DFT-r2SCAN gives Y2Fe14Co3 [R-3m] a maximum on-site magnetic moment of 2.96 μB, a saturation magnetisation μ_0M_s of 1.87 T, a magnitude of the spin polarisation P at the Fermi energy of 39 % and an energy change from FM to the most stable non-FM ordering of 137 meV per magnetic atom.
DFT-r2SCAN gives BaNiH3 [P63/mmc] a calculated band gap of 0.00 eV.
DFT-r2SCAN predicts that Re2Be4C3 [P63/mmc] has a density of 9.91 g cm⁻³, a decomposition energy ΔEd (compound minus competing phases) of 257 meV per atom, a cohesive energy per atom of 5.92 eV per atom and a total density of states (TDOS) at EF of 0.25 per eV per atom.
DFT-PBE predicts that AgCuS4 [P21/c] has a density of 4.54 g cm⁻³, a decomposition energy ΔEd (compound minus competing phases) of 48 meV per atom, a cohesive energy per atom of 3.08 eV per atom and a total density of states (TDOS) at EF of 0.51 per eV per atom.
DFT-PBE gives D1a WNi4 a volume per atom of 11.7 Å^3/atom. Experimentally, it has a volume of 11.67 Å³/atom (diffraction).
DFT-HSE06 gives LiSmO2 [C2/m] (remark: 4f levels left out) a calculated minimum direct energy gap of 3.93 eV.
DD-r2SCANH with spin-orbit coupling predicts that cubic double perovskite Pb2LuTaO6 has a DD-r2SCANH minimum direct gap minus fundamental gap of 0.00 eV.
r2SCAN+U predicts that Li4MgCo3O8 [R-3m] has a magnetization M of 0.00 μB per atom.
DFT-HSE06 predicts that GaAsO3 [R3m] has a calculated minimum direct energy gap of 5.52 eV.
DFT-r2SCAN predicts that Re2Ni2BeSi [Cmcm] has a volume per atom of 11.1 Å^3/atom.
r2SCAN+rVV10 predicts that KMnFeF6 [F-43m] has a magnetization M of 0.00 μB per atom.
DFT-PBE gives K2RuCl6 [Fm-3m] an enthalpy of formation of -1.25 eV per atom.
r2SCAN+rVV10 predicts that In(OH)3 [Cc] (window: 2500 4000) has a ν of the strongest IR band within 2500–4000 cm⁻¹ of 3412 1/cm, an integrated molar absorption coefficient of the strongest IR line from 2500 to 4000 cm⁻¹ of 1131 km/mol per formula unit, a total IR intensity per unit volume between 2500 and 4000 cm⁻¹ of 57.45 km/mol per Å³, an IR intensity ratio I_max(2500–4000 cm⁻¹)/I_total(full spectrum) of 21 % and a maximum phonon frequency ω_max at the Gamma point (no NAC) of 3641 1/cm.
DFT-r2SCAN predicts that MnCN2 [Fdd2] has a density of 2.79 g cm⁻³, a decomposition energy ΔEd (compound minus competing phases) of 82 meV per atom and a cohesive energy per atom of 5.33 eV per atom.
DFT-r2SCAN gives Sr2FeSnO6 [P4/mmm] (remark: the magnetic order is undecided) a magnetization M of 0.00 μB per atom.
DFT-r2SCAN gives URhPdGaGe [P4/nmm] (remark: the magnetic order is undecided) a magnetization M of 0.56 μB per atom.
DFT-HSE06 predicts that CaInAlTe4 [I-4] has a calculated minimum direct energy gap of 2.91 eV.
PBE+U predicts that Sr2MnO3Cl [P4/nmm] has a volume per atom of 16.4 Å^3/atom. When Sr2MnO3Cl (P4/nmm) is measured, the volume is 15.54 Å³/atom (diffraction).
DFT-r2SCAN gives BaMgMnBi2 [P3m1] an enthalpy of formation of -0.63 eV per atom.
DFT-HSE06 predicts that BaLu2ZnO5 [Imm2] has a calculated minimum direct energy gap of 4.56 eV.
r2SCAN+rVV10 predicts that Ca2Ni3O6 [C2/m] has a density of 4.88 g cm⁻³, a decomposition energy ΔEd (compound minus competing phases) of 85 meV per atom and a cohesive energy per atom of 5.17 eV per atom.
DFT-r2SCAN gives NaHS [P21/m] a density of 1.83 g cm⁻³, a decomposition energy ΔEd (compound minus competing phases) of -90 meV per atom and a cohesive energy per atom of 2.93 eV per atom. In experiments on NaHS (R-3m), the density is 1.79 g/cm³ (given as specific gravity).
DFT-r2SCAN gives CaCu5-type YCu5 [P6/mmm] an enthalpy of formation of -0.19 eV per atom.
DFT-PBE gives BaThO3 [Pnma] a magnetization M of 0.00 μB per atom.
r2SCAN+rVV10 predicts that ThBr2F2 [Cmcm] has a volume per atom of 21.1 Å^3/atom.
RPBE predicts that Zn2BeCrN4 [I-4] (compare: mixture) has a RPBE equilibrium volume of 10.61 Å^3/atom and a formation energy computed using the RPBE functional of -0.183 eV per atom.
DFT-r2SCAN predicts that hafnon (HfSiO4) (remark: without LO-TO splitting) has a highest phonon wavenumber at q = 0 (without LO–TO splitting) of 1026 1/cm. As measured, it has a highest zone-centre phonon of 1018 cm⁻¹ (Raman spectroscopy).
DFT-PBE gives VCoNi3 [Cm] a volume per atom of 11.2 Å^3/atom.
DFT-HSE06 predicts that AlHTe [I4122] has a calculated band gap of 1.80 eV.
r2SCAN+U predicts that FeBrF2 [C2221] has a calculated band gap of 1.37 eV.
DFT-r2SCAN gives LaCo2Ni3 [Cmmm] a density of 8.31 g cm⁻³, a decomposition energy ΔEd (compound minus competing phases) of 101 meV per atom, a cohesive energy per atom of 4.63 eV per atom and a total density of states (TDOS) at EF of 0.62 per eV per atom.
DFT-r2SCAN predicts that K2MnWO6 [Fm-3m] has a maximum on-site magnetic moment of 2.39 μB, a saturation magnetisation μ_0M_s of 0.00 T and an energy change from FM to the most stable non-FM ordering of -46 meV per magnetic atom.